DFT results

Q: What does DFT (r2SCAN) give for a neutral In vacancy (site 2 of 2) in ZnIn2Se4 in I-4 (under -1% of biaxial strain in the (001) plane, 35-atom cell, from the pure elements) (remark: doubtful: it includes the strain energy of another functional's geometry)?
A: The defect formation energy is 3.87 eV.

Q: What does PW91 give for a sheet of Hf2Pt2SeS7 (remark: doubtful: it includes the strain energy of another functional's geometry)?
A: The formation energy from the elements is -0.97 eV/atom.

Q: What does PET-OMat-S (machine-learned potential) give for the TiVO4 (100) surface in I-4m2 (7.5 Å film)?
A: The surface energy σ is 0.47 J/m².

Task: estimate the DFT (PBEsol) result for the (110) surface of zinc-blende GaP in F-43m (5.8 Å film).
Answer: VBM depth below vacuum 5.43 eV
Measurements on it find an ionisation energy of 5.95 eV ((110) face).

Q: What does DFT (PBE) give for the chalcopyrite CuInTe2 (110) surface (8.9 Å film)?
A: The calculated smallest direct gap is 0.706 eV.
In the lab, bulk CuInTe2 (I-42d) shows a band gap of 0.95 eV.

Q: What does DFT (PBEsol) give for TiMoN2 in P-3m1?
A: The bulk modulus K is 335 GPa.

Task: estimate the HSE06@PBE result for the β-Ge3N4 (0001) surface (7.7 Å film).
Answer: calculated smallest direct gap 2.051 eV

Q: What does DFT (r2SCAN) give for neutral V(O) (site 3 of 3) in theta-Al2O3 in C2/m (30-atom cell)?
A: The average outward relaxation of the first-neighbor shell around the defect is -0.054 Å and the max. displacement of host atoms is 0.203 Å.

Task: estimate the PBE+D3(BJ) result for a free-standing 2D crystal of β-GaS (4 layers).
Answer: VBM depth below vacuum 5.70 eV
In experiments on GaS (P63/mmc), the ionisation energy is 6.5 eV (ultraviolet photoemission in ultrahigh vacuum).

Q: What does DFT (LDA) give for B6N3AsP2 in P31m?
A: The calculated density is 3.818 g/cm³, the average distance from each atom to its closest neighbor is 1.689 Å, the unit cell dimension a is 5.009 Å, the lattice parameter c is 4.879 Å, the average distance from P to its 4 nearest neighbors is 1.870 Å and the average distance from As to its 4 nearest neighbors is 1.951 Å.

Task: estimate the WC result for a sheet of SnPb3TeSSe2 (remark: doubtful).
Answer: electron affinity (EA) 3.29 eV

Q: What does DFT (r2SCAN) give for the Zr2TaC2N (001) surface in I4/mmm (6.8 Å film)?
A: The surface energy σ is 1.73 J/m².